DFT results

Ac2O3(110) slab (Pnma)
functional: r2SCAN
remark: perhaps lowered by a distortion
γ_surf: 0.9 J/m^2

Ga2TeSe2 (Pmmn)
functional: HSE06+D3
E_form: -0.5 eV/atom

Co3Be13Al2 (I-4m2)
functional: r2SCAN
magnetization M: 0.0 μ_B/atom

CdInSbTe (R3m), start: r²SCAN, carriers: holes
functional: G₀W₀@r²SCAN, with spin-orbit coupling where it matters, at 300 K
p-type DOS effective mass md* at the G₀W₀ level: 0.27 mₑ

SrLaRhTiO6 (P21)
functional: revTPSS
density ρ: 6.48 g/cm^3

CsGa5Te8(321) slab (I-4m2)
functional: r²SCAN+rVV10
remark: perhaps lowered by a distortion
γ_surf: 0.5 J/m^2

Mg3BiSb5 (I212121), temperature: 900, carriers: electrons, doping: 19
functional: phonons at Γ and the response to a field (r²SCAN+rVV10)
total (electronic + ionic) dielectric constant passed to AMSET: 19.3
effective polar-optical-phonon (POP) energy: 17 meV

SrTi2O5 (Pmmn)
functional: r2SCAN
mean atomic volume: 14 A^3/atom
experimental value: SrTi2O5 (Cmm2): volume 24.65 Å³/atom (diffraction)

Zn2GeSiAs4 (I-4)
functional: DD-r²SCANH with spin-orbit coupling
calculated band gap: 1.3 eV

Sc3CdN (Pm-3m)
functional: r2SCAN
mean atomic volume: 18 A^3/atom

Ba4Ir6O19 (I23)
functional: r2SCAN
E_form: -1.6 eV/atom

CuNb3O8 (P-1), temperature: 300
functional: r2SCAN
max. principal κL (300 K, BTE, r2SCAN): 7.96 W/(m K)
average LTC at room temperature excluding isotope scattering, from r2SCAN Boltzmann transport calculations: 5.81 W/(m K)
relative weight of four-phonon processes in the scattering of heat-conducting phonons at room temperature (r2SCAN Boltzmann transport): 10.4 %
thermal-conductivity-weighted median phonon mean free path at room temperature from r2SCAN BTE calculations: 12.8 nm
BTE-calculated LTC along the a axis at room temperature using r2SCAN: 6.97 W/(m K)
κ_lat,b (300 K, BTE, r2SCAN): 7.65 W/(m K)

LiMoOCl2F3 (C2/m)
functional: rev-vdW-DF2
density ρ: 2.95 g/cm^3
energy relative to competing phases: 36 meV per atom

anti-K2NiF4-type Ba4Bi2O
functional: r²SCAN+rVV10
magnetization M: 0.0 μ_B/atom

KCuO2 (Pmmm), temperature: 300
functional: HSE06
lattice thermal conductivity (LTC) along the highest-LTC direction, HSE06-BTE, 300 K: 27.82 W/(m K)
direction-averaged LTC in the isotopically pure limit at room temperature (phonon BTE at the HSE06 level): 11.10 W/(m K)
four-phonon scattering fraction for heat-carrying phonons at room temperature (BTE, HSE06): 20.0 %
MFP below which phonons contribute 50% of κ_lat at room temperature (HSE06, BTE): 10.0 nm
κph(300 K) along a from HSE06 Boltzmann transport calculations: 27.82 W/(m K)
lattice contribution to the thermal conductivity along b at room temperature (Boltzmann transport, HSE06 hybrid functional): 2.44 W/(m K)

V4CN3 (P-6m2)
functional: r2SCAN
mean atomic volume: 9 A^3/atom

Ba2Pd(PO4)2 (C2/m)
functional: a model fitted to full electron-phonon transport (PBEsol, on bands fitted to HSE06's)
remark: not converged
maximum n-type power factor (direction-averaged, from a model fitted to full matrix elements): 2.4 μW/(cm K²)

InNbBr6(0001) slab (P312)
functional: r²SCAN+rVV10
ionization potential: 5.5 eV

Ba15O14 (P-3m1)
functional: optB86b-vdW
E_form: -2.6 eV/atom

RuInGa2 (P21/c), temperature: 300, bands: hse06, carriers: holes, doping: 19
functional: AMSET without the carriers' screening of phonons (r²SCAN's bands fitted to HSE06's, with spin-orbit coupling)
p-type carrier mobility at room temperature computed with AMSET: 242 cm²/(V s)
hole mobility μh at room temperature along the second-highest-mobility axis (AMSET): 210 cm²/(V s)
fraction of hole scattering due to polar phonons in the pure crystal at room temperature: 97 %
polar optical phonon scattering rate of holes in the pure crystal at room temperature: 18.1 per ps
hole mobility at p = 10¹⁹ cm⁻³ and 300 K (AMSET): 173 cm²/(V s)
p-type conductivity at p = 10¹⁹ cm⁻³ and 300 K (AMSET): 278 S/cm

Cu2MoO4 (C2/c), temperature: 900, bands: hse06, carriers: electrons, doping: 19
functional: AMSET without the carriers' screening of phonons (r²SCAN's bands fitted to HSE06's, with spin-orbit coupling)
Seebeck coefficient calculated with AMSET at 900 K and an electron concentration of 10¹⁹ cm⁻³: -622 μV/K
AMSET power factor at 900 K and optimal electron doping: 5.7 μW/(cm K²)
AMSET-calculated best-axis power factor (PF) at 900 K, maximized over electron concentration: 6.4 μW/(cm K²)
n-type power factor anisotropy at 900 K (AMSET, best-axis peak over worst-axis value at the same doping): 1.4
zT_max (n-type, 900 K, assumed κ_lat): 0.46

BaCaSbI (R3m)
functional: rev-vdW-DF2
mean atomic volume: 39 A^3/atom

PbHf3O8 (P2)
functional: a calculation of effective masses (r²SCAN on HSE06's structure, without spin-orbit coupling)
DOS effective mass of electrons mde: 2.07 mₑ
hole density-of-states effective mass: 8.03 mₑ
average hole effective mass: 4.18 mₑ
closest approach in energy of the next band to the lowest conduction band in the vicinity of the CBM: 2.55 eV
m*e along the lightest axis: 1.00 mₑ
electron effective mass in the heaviest direction: 2.69 mₑ

ScTe2 (P-3m1)
functional: r²SCAN+D4, from the Fermi surface
average plasma frequency: 4.01 eV

Ra2AuP (Fm-3m)
functional: HSE06
E_form: -0.8 eV/atom

Ti4GeSi3 (P21/m)
functional: r2SCAN
E_form: -0.7 eV/atom

Al2Ge7Se(001) slab (I-4m2)
functional: r²SCAN+rVV10
γ_surf: 0.9 J/m^2

MgSi10N14 (P21/m)
functional: HSE06
calculated band gap: 3.7 eV

Dy2MoO6 (C2/c)
functional: r²SCAN+U
mean atomic volume: 13 A^3/atom
experimental value: volume 12.88 Å³/atom (diffraction)

Y3BiTe2 (Immm)
functional: r²SCAN+rVV10
bulk modulus: 65 GPa

CdZnSbAs (P212121), start: r²SCAN, carriers: holes
functional: G₀W₀@r²SCAN, with spin-orbit coupling where it matters, at 300 K
p-type DOS effective mass md* at the G₀W₀ level: 0.25 mₑ

Mg3CdTe4 (P-43m)
functional: r²SCAN+rVV10
bulk modulus: 40 GPa